Simulation summary

Crystal & Space group & System & Functional & Formation energy [eV atom⁻¹] & expt. \\
\hline
intermetallic NiPt2Al3 & P-3m1 & - & DFT-r2SCAN & -0.90 & - \\
KAgPdF4 & Pmmm & no spin & DFT-r2SCAN & -1.81 & - \\
La3I7 (lanthanum iodide) & P-3 & - & r²SCAN+rVV10 & -1.61 & - \\
lead metastannate & R3m & - & r²SCANh & -1.55 & - \\
manganese diboride & Pbam & - & DFT-r2SCAN & -0.18 & MnB2 (P6/mmm): formation enthalpy = -94.2 kJ/mol (298 K) \\
LiTiP2Se6 & R3 & - & r²SCAN+rVV10 & -0.68 & - \\
(H3O)4K3Li(SO4)4 & P1 & - & r²SCAN+rVV10 & -1.48 & - \\
TiNiSi (titanium nickel silicide) & P-62m & - & DFT-r2SCAN & -0.82 & - \\
KCrCl3 (potassium chromium chloride) & C2/c & - & r²SCAN+U & -1.72 & KCrCl3 (phase not stated): formation enthalpy = -203.7 kcal/mol \\
Li6PdBr8 (lithium palladium bromide) & I4/mmm & spin-restricted & DFT-r2SCAN & -1.45 & - \\
intermetallic Lu4Bi3 & I-43d & - & DFT-r2SCAN & -0.69 & - \\
Li2Fe3TeO8 & C2/m & - & r²SCAN+U & -1.69 & - \\
NaCuSe (sodium copper selenide) & P4/nmm & - & DFT-r2SCAN & -0.72 & - \\
LaMnO3 & C2/c & - & r²SCAN+U+rVV10 & -3.03 & LaMnO3 (Pnma): formation enthalpy = -1425 kJ/mol (298.15 K, experimental standard enthalpy) \\
plumbous oxide & P4/nmm & - & rev-vdW-DF2 & -1.19 & formation enthalpy = -218.9 kJ/mol (red, 298 K) \\
MnTcBr2Cl4 & C2 & - & r²SCAN+U & -1.12 & - \\